Computed values

hcp elemental ruthenium (#194), (10-10) surface, film thickness 11.8 Å | GGA-PBEsol | work function: 4.7 eV [measured: work function = 4.6 eV (single crystal, (10-10) face, recommended from several methods)]
TaW (#65), (100) surface, film thickness 8.0 Å | GGA-PBE | work function: 4.0 eV
Al2Cu, film with its surfaces parallel to the (110) planes, thickness ≈ 12 Å, Sn substituted for the outermost Al | revPBE | work function: 4.2 eV
Hf2Se12Sn3Zr, isolated sheet | GGA-PBEsol | work function: 5.9 eV
GeSi4C (Cm), (010) surface, 5.4 Å film | LDA | work function: 5.1 eV
CNbTa (#156), (11-20) surface, film thickness 6.2 Å | rev-vdW-DF2 | work function: 3.8 eV
ordered Ta0.5Nb0.5P (#8), (010) surface, film thickness 6.6 Å | r²SCAN | work function: 4.8 eV
AgCu2AuSn2 (I4mm), (100) surface, 4.1 Å film | PBE+D3(BJ) | work function: 4.3 eV
C3Ta2Zr (#59), (010) surface, film thickness 4.6 Å | r²SCAN | work function: 3.1 eV
Al2NbRu4Ti (#166), (10-10) surface, film thickness 6.2 Å | r²SCAN | work function: 4.2 eV
SnHfGe2 (R3m), (11-20) surface, 4.3 Å film | GGA-PBE (remark: doubtful: the cells may differ in a second way, such as a distortion that only some of them made, so their differences needn't come from the stated change) | work function: 3.6 eV
LuAu2In (Fm-3m), (110) surface, 7.4 Å film | r²SCAN | work function: 4.1 eV
Ga3Ti (#221), (111) surface, film thickness 4.5 Å | WC | work function: 4.4 eV
AuSbTe2 (#160), (11-20) surface, film thickness 6.2 Å | GGA-PBE | work function: 4.5 eV
HfZr2N3 (P-3m1), (10-10) surface, 11.0 Å film | GGA-PBE | work function: 3.8 eV
CoCu3Ni2 (#47), (110) surface, film thickness 4.1 Å | GGA-PBE | work function: 4.9 eV
MoN2V (#164), (10-10) surface, film thickness 7.2 Å | r²SCAN | work function: 4.4 eV
NbAs (niobium monoarsenide) (#109), (100) surface, film thickness 5.2 Å | rev-vdW-DF2 | work function: 4.7 eV
HfN (P63/mmc), (10-10) surface, 10.8 Å film | vdW-DF-C09 | work function: 3.2 eV [measured: HfN (Fm-3m): work function = 3.7 eV]
WSi2 (tungsten silicide), film with its surfaces parallel to the (0001) planes, ≈9-Å-thick layer | GGA-PBEsol | work function: 4.3 eV
Ag2CdLi, film with its surfaces parallel to the (110) planes, thickness ≈ 9 Å, Pb substituted for the outermost Cd | GGA-PBEsol | work function: 3.9 eV
delafossite CoO2Pd (#166), (11-20) surface, film thickness 5.7 Å | GGA-PBE | work function: 4.8 eV [measured: CoO2Pd (R-3m): work function = 7.8 eV (single crystal, (0001) face, scanning tunnelling microscopy)]
HfTiSi4 (F222), (110) surface, 4.3 Å film | GGA-PBEsol | work function: 3.8 eV
ordered Zr0.5Ti0.5Se2 (#10), isolated sheet, 2-layer | r²SCAN | work function: 5.5 eV
Au2In3Sn (#160), (11-20) surface, film thickness 7.0 Å | GGA-PBEsol | work function: 4.3 eV
BiHfPt (#107), (110) surface, film thickness 7.2 Å | r²SCAN | work function: 3.9 eV
Al2Ru (#164), (10-10) surface, film thickness 19.8 Å | GGA-PBE | work function: 4.3 eV
MoPt4V (#12), (100) surface, film thickness 8.4 Å | GGA-PBE | work function: 5.3 eV
HfO4W (#31), (100) surface, film thickness 9.1 Å | LDA | work function: 3.1 eV
AuCuSn2 (Pnnm), (010) surface, 10.8 Å film | LDA | work function: 4.6 eV
Ni3Sn4 (#12), (110) surface, film thickness 11.4 Å | LDA | work function: 4.7 eV
HfPtSe6Ta (#8), isolated sheet, 2-layer | LDA (remark: doubtful) | work function: 4.9 eV